DFT results

1. rhombohedral KNbO3 (space group R-3): SevenNet-0 (machine-learned potential) volume 15.9 Å³ per atom [expt.: KNbO3 (P4mm): volume = 12.98 Å³/atom (diffraction)]
2. trigonal K2PdC2 (space group P-3m1), (10-10)-plane biaxial strain: -0.75%: GGA-PBEsol (remark: doubtful) mean electron mass 0.35 electron masses
3. Ti2HfCN2 (space group P3m1), +2.4% biaxial strain in the (0001) plane: PET-OMat-S (machine-learned potential) energy relative to the unstrained cell 18.51 meV/atom, mean in-plane stress, positive in tension 11.42 GPa
4. trigonal InAlSb2 (space group P3m1), same cell size and shape as GaAlSb2: GGA-PBEsol mean distance to the nearest neighbour 2.623 Å, mean distance from the In site to its 4 nearest neighbours 2.708 Å
5. trigonal CoPt2Ni2Si4 (space group P3m1): MACE-MPA-0 (machine-learned potential) volume 14.3 Å³ per atom
6. orthorhombic AgNO2 (space group Imm2), uniaxially strained by +1.2% along [100]: rev-vdW-DF2 volume 13.5 Å³ per atom [expt.: unstrained AgNO2 (Imm2): volume = 14.10 Å³/atom (diffraction)]
7. trigonal K3NaCr2O8 (space group P-3m1), uniaxially strained by +1% along [0001]: GGA-PBEsol lattice constant a 5.812 Å, lattice constant c 7.560 Å, density 2.796 g/cm³, mean distance to the nearest neighbour 1.920 Å, shortest distance from K to its first shell of neighbours 2.593 Å, longest distance from K to its first shell of neighbours 2.907 Å [expt.: unstrained K3NaCr2O8 (P-3m1): a = 5.858, c = 7.523 Å; unstrained K3NaCr2O8 (hexagonal, P-3m1): density = 2.767 g/cm³]
8. tetragonal YGaN2 (space group I41/amd), same cell size and shape as YScN2: WC computed smallest direct gap 0.833 eV